DFT results

With r2SCAN meta-GGA, we obtain for Fr2NbOF5 (I4mm) (-4.5% uniaxial strain along [100]) an E_strain of 2.030 meV/atom and a σ (uniaxial, tension positive) of -0.659 GPa.
Calculations on K2Li2Te4Zr (No. 21) with rev-vdW-DF2 yield a hole effective mass (harmonic mean over directions) of 0.608 mₑ.
With DFT (PBEsol), we obtain for Co3Cu2NiSn2 (No. 69) a bulk modulus B0 of 180 GPa.
With HSE06 hybrid DFT, we obtain for O8Sc3Y (No. 8) (-0.8% biaxial strain in the (010) plane) a theoretical energy band gap of 5.39 eV.
With DFT-LDA, we obtain for ordered TlCu3Se0.5S1.5 (No. 8) a mean atomic volume of 17.0 A^3/atom.
With GFN1-xTB (tight binding), we obtain for ordered Sn0.25Si0.75 (No. 63) (-3% biaxial strain in the (001) plane) a mean atomic volume of 23.1 A^3/atom.
With rigid-ion Morse (force field), we obtain for ordered Ba0.25Sr0.75SnO3 (No. 123) a mean atomic volume of 13.6 A^3/atom.
In experiments on Mo (Im-3m), the plasma energy is 5.78 eV (from infrared Drude fit, optical). In experiments on Mo (Im-3m), the product of resistivity and mean free path is 6.2 10⁻¹⁶ Ω m² (film, 295 K, by Fuchs' model, Fuchs-Sondheimer fit of resistivity against thickness). With r2SCAN meta-GGA, we obtain for body-centered cubic Mo an electronic DOS in a window of about ±0.2 eV centered on the Fermi energy of 0.570 states/eV per atom, a ⟨vF⟩ of 8.263 10⁵ m/s, a Drude ħω_p (rms average over x, y and z) of 8.649 eV and a mean ρ0 × λ over crystal directions of 6.266 10⁻¹⁶ Ω m².
Calculations on rock salt NY (No. 225) (+3.6% shear strain between [001] and [110]) with SG4 (remark: without LO-TO splitting) yield a highest Γ-point phonon frequency of 203 1/cm.
Calculations on ordered AlAs0.2Sb0.8 (No. 44) (at 2 GPa) with DD-r2SCANH yield a theoretical energy band gap of 1.59 eV.
Calculations on Ga3PSb2 (P3m1) with DFT-LDA yield a mean atomic volume of 25.0 A^3/atom.
With DFT (PBEsol), we obtain for ordered Fe2Ga0.5Al0.5Sn (No. 47) a theoretical density of 8.857 g/cm3, an average nearest-neighbor distance ⟨dNN⟩ of 2.555 angstrom, a unit-cell parameter a of 2.998 angstrom, a unit-cell parameter b of 4.176 angstrom, a lattice constant c of 8.348 angstrom and an average Fe-site bond length (8 nearest neighbors) of 2.570 angstrom.
Calculations on InNiY2 (No. 123) with DFT-LDA yield a frequency of the lowest Γ-point optical mode (negative values denote imaginary frequencies) of 98.48 1/cm.
With HSE06 hybrid DFT, we obtain for CaF6Te (No. 12) a bulk modulus B0 of 21 GPa.
With DFT-LDA, we obtain for InY3 (No. 123) (remark: without LO-TO splitting) a highest Γ-point phonon frequency of 156 1/cm.
Calculations on ZrReSn2S8 (C2/m) with r2SCAN meta-GGA yield a theoretical density of 4.602 g/cm3, an average nearest-neighbor distance ⟨dNN⟩ of 2.466 angstrom, a unit-cell parameter a of 12.60 angstrom, a unit-cell parameter b of 7.447 angstrom, a lattice constant c of 7.047 angstrom and an interaxial angle β in the conventional cell of 122.7 degrees.
With HSE06 hybrid DFT, we obtain for B6MgNb2 (No. 191) an E_f of -0.65 eV atom⁻¹.
With r2SCAN meta-GGA, we obtain for La3P2 (C2/m) a unit-cell parameter a of 7.343 angstrom, a unit-cell parameter b of 4.238 angstrom, a lattice constant c of 10.41 angstrom, a theoretical density of 4.905 g/cm3, an average nearest-neighbor distance ⟨dNN⟩ of 2.931 angstrom and an avg. distance from P to its 6 NNs of 2.971 angstrom.
Calculations on ordered Mg0.5Zn0.5O (No. 65) (+0.5% biaxial strain in the (001) plane) with r2SCAN meta-GGA yield an E_strain of 0.233 meV/atom and an average in-plane stress (tensile positive) of 0.723 GPa.
Calculations on Cs2NaRhCl6 (P-3m1) with DFT (PBEsol) (remark: doubtful) yield a conduction-band effective mass of 1.66 mₑ.
Calculations on Na3As-type Li3P with DFT (PBEsol) yield an average κL at 300 K of 3.224 W/m·K, a basal-plane (⊥ c) lattice thermal conductivity at T = 300 K of 3.262 W/m·K, a lattice thermal conductivity parallel to c (300 K) of 3.150 W/m·K and an average lattice thermal conductivity of the isotopically pure crystal at 300 K of 3.244 W/m·K.
With MACE-MPA-0 (machine-learned potential), we obtain for AlAs7B3In3 (No. 160) a bulk modulus B0 of 65 GPa.
With r2SCAN meta-GGA, we obtain for Cs4SeTe (P4/mmm) a frequency of the lowest Γ-point optical mode (negative values denote imaginary frequencies) of 38.23 1/cm.
With DFT (PBEsol), we obtain for RbRhTe2 (R3m) a hole effective mass (harmonic mean over directions) of 0.680 mₑ, an isotropic shear modulus μ (Hill approximation) of 23.30 GPa, a Young's modulus (Voigt–Reuss–Hill average) of 59.60 GPa, a c11 of 91.82 GPa and a c12 of 35.91 GPa.
Calculations on AuO6Sr2Y (No. 225) with DFT (PBEsol) yield an isotropic shear modulus μ (Hill approximation) of 62.08 GPa, a Young's modulus (Voigt–Reuss–Hill average) of 163.1 GPa, a c11 of 321.6 GPa, a c12 of 58.03 GPa and a c44 of 35.49 GPa.
Experiment gives Bi2Se2Te (R-3m) a formation enthalpy of -128 kJ/mol, or -0.265 eV/atom. Calculations on Bi2Se2Te (No. 71) with DFT (PBEsol) yield an E_f of -0.23 eV atom⁻¹.
Calculations on HfS8SnTa2 (No. 10) with rVV10 (remark: without LO-TO splitting) yield a highest Γ-point phonon frequency of 338 1/cm.
With DFT (PBEsol), we obtain for FSeZn (No. 5) (+0.8% biaxial strain in the (001) plane) a mean atomic volume of 21.1 A^3/atom.
Calculations on Na2Se4TaTl (No. 121) with MACE-MPA-0 (machine-learned potential) (remark: without LO-TO splitting) yield a highest Γ-point phonon frequency of 261 1/cm.
Calculations on HgPbS2 (No. 31) (at 1 GPa) with MACE-MPA-0 (machine-learned potential) (remark: without LO-TO splitting) yield a highest Γ-point phonon frequency of 266 1/cm.
With r2SCAN+SOC, we obtain for BiBr5CdClIn (No. 1) a conduction-band effective mass of 1.05 mₑ.
Calculations on MgO (No. 166) with BLYP yield an energy relative to the rock-salt phase of 61.24 meV/atom.